Computed values

Task: estimate the PET-OMAD-S (machine-learned potential) result for the (11-20) surface of ZnAl3C3 [R3m] (6.8 Å film).
Answer: specific surface energy 1.88 J m⁻²

Q: What does RPBE give for the (100) surface of SnSi2 [I41/amd] (6.1 Å film, hydrogen-capped)?
A: The electron affinity (EA) is 3.39 eV.

Q: What does DFT (PBE) give for Sc substituting for Ti (14-fold site) in Ti [Cmmm] (under +3% of biaxial strain in the (10-10) plane, 1 in 36)?
A: The length of lattice vector a is 4.717 Å, the unit-cell edge length b is 7.810 Å, the lattice parameter c is 2.916 Å, the mean dopant-site bond length (CN = 14) is 3.057 Å and the per-atom volume change ΔV/V<sub>0</sub> is 0.465 %.

Experimentally, BN (cubic, F-43m) has an electron affinity of -0.3 eV.
Q: What does HSE06 hybrid DFT give for a sheet of BN [P-6m2] (2 layers) (remark: doubtful)?
A: The electron affinity (EA) is 0.87 eV.

Q: What does PET-OMat-S (machine-learned potential) give for trigonal MgCd<sub>2</sub>PAs(11-20) [No. 156] (film thickness 4.2 Å)?
A: The specific surface energy is 0.43 J m⁻².

As measured, Fe2B (I4/mcm) has an ordered moment of 1.9 μB (tetragonal CuAl2-type, for Fe).
Q: What does r2SCAN meta-GGA give for tetragonal Fe<sub>2</sub>B [No. 140]?
A: The electronic DOS in a window of about ±0.2 eV centered on the Fermi energy is 0.484 states/eV per atom, the near-E<sub>F</sub> spin polarization is -36.14 % and the maximum site-projected spin moment is 2.325 μB.

Q: What does WC give for ilmenite-type CoTiO<sub>3</sub>(0001) (film thickness 9.2 Å)?
A: The electronic DOS in a window of about ±0.2 eV centered on the Fermi energy is 0.653 states/eV per atom, the near-E<sub>F</sub> spin polarization is -100 % and the maximum site-projected spin moment is 2.511 μB.

Task: estimate the revPBE result for orthorhombic Ca<sub>2</sub>PdCd(0 1 0) [No. 38] (film thickness 6.2 Å).
Answer: vacuum work function 2.99 eV